r2SCAN+U predicts that triclinic V4Si2O11 (space group P-1) has a ΔEf of -2.7 eV/atom.

DFT (r2SCAN) predicts that orthorhombic NaMn3O6 (space group Cmcm) (element: Na) has a mean binding energy of sodium in the compound of 3.14 eV/atom, a mean deinsertion voltage from the starting composition to the Na-free host of 3.14 V, a volume expansion on Na insertion, relative to the empty host of 11.1 %, an energy above competing phases after complete Na removal of 79 meV/atom and an average voltage for full Na extraction of 3.14 V.

r2SCAN+U predicts that La3BiFe4O12 (space group Pm) has a crystallographic density Dx of 7.09 g/cc and an energy relative to competing phases of 9 meV/atom.

DFT-PBE gives Li3CaMnN3 (space group R-3) a volume of 11 Å3/atom.

DFT (r2SCAN) gives rhombohedral LiYSe2 (space group R-3m) a high-frequency dielectric constant ε∞ (r2SCAN) of 6.00.

DFT (r2SCAN) gives tetragonal ordered Cs0.25Li0.75N3 (space group P-4) a net spin moment of 0.0 μB/atom.

hybrid DFT (HSE06) gives cubic Li3La3Sb4 (space group I-43d) a calculated E_gap of 0.6 eV.

DFT (r2SCAN) gives CaCu5-type LaNi5 a modulus of rigidity of 62 GPa and a modulus of elasticity in tension of 164 GPa. Experimentally, it has a shear modulus of 62.34 GPa (polycrystal, 0 K, resonant ultrasound) and a Young's modulus of 162.8 GPa (0 K, resonant ultrasound).